Computed values

[MACE-MPA-0 (machine-learned potential)] (100)-oriented monoclinic InGaO3 surface [No. 12], 19.4 Å film: surface formation energy = 0.40 J m-2
[MACE-MPA-0 (machine-learned potential)] Cu3Au-type Pt3Zn: volume = 15.1 Å3/atom; vs experiment: volume = 14.75 Å³/atom (diffraction)
[r²SCAN+rVV10] VW2CN2 [Amm2], (010) surface, 5.7 Å film (remark: doubtful: it includes the strain energy of another functional's geometry): surface formation energy = 3.30 J m-2
[GGA-PBE] SnF2 [No. 92], point defect Li_{Sn}, 1 in 8: substitution energy E_sub = -0.32 eV